In experiments on SrRuO3 (Pnma), the ordered moment is 1.4 μB (for Ru, at a low temperature, by neutron diffraction, on a powder). GGA-PBEsol predicts that cubic SrRuO₃ has a DOS within ~0.2 eV of E_F of 0.598 states/eV per atom, a spin polarisation in the vicinity of the Fermi level of 10.30 % and a maximum local spin moment of 1.014 μB.
LDA gives NbMo₂GeSi₅ in No. 8 a DOS within ~0.2 eV of E_F of 0.315 states/eV per atom.